DFT results

CuV2O6 [No. 2], uniaxial strain ε = +2% along [001] | PBEsol+U | maximum local spin moment 0.749 Bohr magnetons [experimental value: unstrained CuV2O6 (triclinic, P-1): ordered moment 0.7 μB (for Cu, 0 K, powder neutron diffraction with NMR extrapolation)]
Cr2VNb2N5 [No. 1], Cm atomic arrangement | HISS | maximum local spin moment 2.616 Bohr magnetons
infinite-layer NdNiO2 | HSEsol (remark: doubtful) | maximum local spin moment 2.874 Bohr magnetons
Ni2ZrSnO6 [No. 146], antiferromagnetic order between adjacent (0001) planes | SCAN | maximum local spin moment 1.636 Bohr magnetons
hexagonal Gd2O3 [No. 164], +5.4% shear, axes [11-20] and [1-100] | PBEsol+SOC | maximum local spin moment 6.736 Bohr magnetons | largest orbital moment magnitude on any atom 0.016 Bohr magnetons
Sc5MnPd4 [No. 123], spin-polarized, FM | DFT-LDA (remark: doubtful) | maximum local spin moment 1.062 Bohr magnetons
CrRh2Ge [I4/mmm] | MS0 | maximum local spin moment 2.607 Bohr magnetons
ZrSnMoO6 [Cm] | HSE06 hybrid DFT | maximum local spin moment 1.794 Bohr magnetons
BaFeNO5 [Cm] | PBE+U | maximum local spin moment 4.250 Bohr magnetons
Na2MnTeO6 [No. 146], antiferromagnetic order between adjacent (0001) planes | TM | maximum local spin moment 2.707 Bohr magnetons
LuCoGaO4 [No. 8] | optPBE-vdW | maximum local spin moment 2.424 Bohr magnetons
NiLu2S4 [No. 227] | HSE06 hybrid DFT (remark: not the ground state) | maximum local spin moment 1.433 Bohr magnetons
C10H24N2NiO6 [C2], at 2 GPa | TASK | maximum local spin moment 1.683 Bohr magnetons
NiGa2S4 [C2/m] | GAM | maximum local spin moment 1.158 Bohr magnetons
Mg4MnSTe4 [No. 82] | rVV10+SOC | maximum local spin moment 4.170 Bohr magnetons | largest orbital moment magnitude on any atom 0.034 Bohr magnetons
IrCr2SbO8 [No. 65], uniaxial strain ε = -0.75% along [001] | HSE06 hybrid DFT (remark: doubtful) | maximum local spin moment 2.793 Bohr magnetons
C4H8CuN2O4 [No. 14], under an applied pressure of 6 GPa | HSE06+D3 | maximum local spin moment 0.711 Bohr magnetons
UO2Br [No. 63], uniaxial strain ε = +0.8% along [100] | rVV10 | maximum local spin moment 0.870 Bohr magnetons | E_strained − E_unstrained 1.398 meV/atom | tension-positive uniaxial stress 2.635 GPa
ZrVI6 [No. 162] | rev-vdW-DF2 | maximum local spin moment 2.324 Bohr magnetons
Na2NiSnO4 [No. 10], UUD spin structure | MS-PBEl | maximum local spin moment 1.650 Bohr magnetons | energy relative to the FM-initialized state -3.908 meV per Ni atom
Na3SbCo2O6 [No. 12], magnetic configuration: parallel | GGA-PBEsol | maximum local spin moment 2.550 Bohr magnetons [experimental value: Na3SbCo2O6 (C2/m): ordered moment 1.79 μB (for Co, 1.5 K, neutron powder diffraction)]
LaCrH6 [No. 166] | DD-r2SCANH (remark: not the ground state) | maximum local spin moment 2.210 Bohr magnetons
CuS2C2O6F6 [P-1], -1.5% uniaxial strain along [010] | LDA+U | maximum local spin moment 0.713 Bohr magnetons
C18H19Cl2FeN6O3S2 [No. 9] | PBEsol+SOC | maximum local spin moment 0.875 Bohr magnetons | largest orbital moment magnitude on any atom 0.114 Bohr magnetons
BaFeSb2O6 [No. 146] | PBEsol+SOC | maximum local spin moment 3.659 Bohr magnetons | largest orbital moment magnitude on any atom 0.027 Bohr magnetons
orthorhombic PVO4 [No. 63], udud magnetic order | HSE03 | maximum local spin moment 1.867 Bohr magnetons [experimental value: PVO4 (Cmcm): ordered moment 0.8 μB (for V, 2 K, neutron powder diffraction)]
CrO [No. 131], under biaxial strain of -0.8% in the (001) plane | r2SCAN meta-GGA | maximum local spin moment 3.385 Bohr magnetons | E_strained − E_unstrained 1.020 meV/atom | mean in-plane stress (negative in compression) -1.442 GPa
C14H24N2NiO15P4 [C2/c], at 1 GPa | r2SCAN meta-GGA | maximum local spin moment 1.682 Bohr magnetons
CrPd2O6 [C2/m], spins alternating (010) planes | rev-vdW-DF2 | maximum local spin moment 1.977 Bohr magnetons | ΔE vs. ferromagnetic start 0.47 meV per Cr atom
AgMn2GaSe4 [No. 121], in the AgZn2GaSe4 lattice | r2SCAN meta-GGA | maximum local spin moment 4.386 Bohr magnetons
Y3VO6 [No. 146] | HSE06 hybrid DFT | maximum local spin moment 1.868 Bohr magnetons
antifluorite K2ReCl6 [Fm-3m], +3% uniaxial strain along [001] | r2SCAN meta-GGA (remark: not the ground state) | maximum local spin moment 2.489 Bohr magnetons | E_strained − E_unstrained 1.166 meV/atom | tension-positive uniaxial stress 0.565 GPa [experimental value: unstrained K2ReCl6 (Fm-3m): ordered moment 2.7 μB (for Re, neutron diffraction)]